iron ruthenium germanide (Fe2RuGe) in Pmmm, #47 by DFT (r2SCAN) → largest spin moment within a sphere 3.07 μB; vs lab value: Fe2RuGe (alloy, disordered inverse Heusler (XA, Hg2CuTi type), F-43m): ordered moment = 2.49 μB (for Fe, 300 K, neutron powder diffraction)
dysprosium nickel silicide (DyNi2Si2) in I4/mmm, #139 by DFT (r2SCAN) → plasma frequency 5.06 eV, rms Fermi velocity 4.76 ×10⁵ m/s, resistivity times mean free path 10.2 ×10⁻¹⁶ Ω m², lowest plasma frequency 4.58 eV, highest plasma frequency 5.91 eV, resistivity times mean free path along best axis 8.17 ×10⁻¹⁶ Ω m²